Calculations on monoclinic La₂Co₂Ge₂N (010) (C2/m) (7.9 Å film) with HSE06 hybrid DFT yield a computed band gap of 0.0 eV.
With HSE06 hybrid DFT, we obtain for monoclinic Nb₅V (010) (C2/m) (13.6 Å film) a computed band gap of 0.0 eV.
Calculations on orthorhombic Pd₂AgAuZn (Cmcm) with HSE06 hybrid DFT yield a computed band gap of 0.0 eV.
Calculations on tetragonal IrGaAl₄ (010) (I4₁/amd) (8.4 Å film) with DFT (PBEsol) yield a computed band gap of 0.0 eV.
In experiments on InTe (tetragonal TlSe-type, I4/mcm), the band gap is 0.4 eV (77 K, scanning tunnelling spectroscopy). Calculations on monoclinic InTe (C2/m) with DFT-LDA (remark: doubtful: the gap is so narrow that the bands may be crossed or inverted) yield a computed band gap of 0.1 eV.
Calculations on rhombohedral VTi₃C₃N (R3m) with HISS yield a computed band gap of 0.0 eV.
Calculations on a film, in (101̄0) orientation, of Zr₂NiZn₃ (about 9 Å thick (on the ordered crystal's own axes)) with BEEF-vdW yield a computed band gap of 0.0 eV.
Calculations on a film, in (110) orientation, of MgYAuCu (about 7 Å thick) with SCAN+rVV10 yield a computed band gap of 0.0 eV.
With rSCAN, we obtain for monoclinic Ta₂VO₆ (C2/m) a computed band gap of 1.1 eV.
Calculations on trigonal YZnFeO₆ (P312) with r2SCAN-L yield a computed band gap of 0.0 eV.
With DFT (PBEsol), we obtain for tetragonal Ir₂Zn₂B (100) (P4/mbm) (11.3 Å film) a computed band gap of 0.0 eV.
With DFT (PBEsol), we obtain for tetragonal NbRu₃Ge₂ (101) (P4/mmm) (11.4 Å film) a computed band gap of 0.0 eV.
Calculations on orthorhombic Li₄CaSc₃ (Cmmm) with HSE06 hybrid DFT yield a computed band gap of 0.0 eV.
With HISS, we obtain for orthorhombic Zr₂Sn (100) (Pnma) (5.9 Å film) a computed band gap of 0.0 eV.
With HSE06 hybrid DFT, we obtain for the (11-20) surface of Ba2PtNi (R3m) (6.5 Å film) a computed band gap of 0.0 eV.
Calculations on TiCu2Ga (Fm-3m) with HSE06 hybrid DFT yield a computed band gap of 0.0 eV.